[MACE-MPA-0 (machine-learned potential)] tetragonal Pb₂ZrRuO₆ (I4/m, No. 87): enthalpy of formation = -1.86 eV per atom
[DFT-LDA] cubic Cs₄TiSe₄ (P-43m, No. 215): V/N = 37.6 Å³ per atom
[MACE-MPA-0 (machine-learned potential)] tetragonal KNa₃In₂Al₂ (P-4m2, No. 115), [110] axis strained uniaxially by +1%: V/N = 25.4 Å³ per atom
[WC] trigonal HfTa₂N₃ (P-3m1, No. 164): electronic DOS in a window of about ±0.2 eV centered on the Fermi energy = 0.367 states/eV per atom
[GGA-PBE] cubic ZnPb (Pm-3m, No. 221) (remark: without LO-TO splitting): ω_max(Γ) = 82 cm^-1
[r²SCAN] cubic Fe₃Sn (Fm-3m, No. 225), ferromagnetic (110) sheets with alternating magnetization: V/N = 14.1 Å³ per atom [observed: Fe3Sn (P63/mmc): volume 13.98 Å³/atom (diffraction)]
[optB86b-vdW] orthorhombic FeRhNi₂ (Pmm2, No. 25), same cell size and shape as FeCoNi₂: electronic DOS in a window of about ±0.2 eV centered on the Fermi energy = 1.001 states/eV per atom, spin polarization near the Fermi level = -7.90 %, largest on-site spin moment = 2.748 μ_B
[GGA-PBE] monoclinic Nb₂CoInS₂ (Pm, No. 6): V/N = 16.6 Å³ per atom
[PBE+D3] tetragonal MgCdZn₂Te₄ (P-4m2, No. 115): harmonic mean of the directional hole effective masses = 0.251 m₀
[r²SCAN] hexagonal Y₂OTe₂ (P-6m2, No. 187), +2% strain along [0001], no Poisson relaxation: E_strain = 5.619 meV atom⁻¹, axial stress under uniaxial loading (tensile positive) = 3.245 GPa
[GGA-PBE] TaV2MoO6 (R3), +1% uniaxial strain along [0001], other dimensions held: electronic DOS in a window of about ±0.2 eV centered on the Fermi energy = 0.449 states/eV per atom, spin polarization near the Fermi level = 75.19 %, largest on-site spin moment = 1.484 μ_B, E_strain = 1.100 meV atom⁻¹, axial stress under uniaxial loading (tensile positive) = 3.802 GPa
[r²SCAN] hexagonal germanium (P6₃/mmc, No. 194): electronic DOS in a window of about ±0.2 eV centered on the Fermi energy = 0.417 states/eV per atom
[rVV10] trigonal ScGe₂GaTe₅ (P3m1, No. 156), (0001) in-plane biaxial strain of -1%: strain perpendicular to the (0001) plane = 1.402 %
[r²SCAN] Sn₂S₃Se, sheet (remark: doubtful): E_vac − E_VBM = 6.21 eV
[DFT-LDA] CuAl (R-3m): V/N = 12.9 Å³ per atom [observed: CuAl (C2/m): volume 14.03 Å³/atom (diffraction)]
[GGA-PBEsol] orthorhombic Y₃Sc₄GaN₈ (Pmmm, No. 47), [100] axis strained uniaxially by -1%: largest N–ligand distance in the first coordination shell = 2.383 Å, strain averaged over the two transverse directions = 0.218 %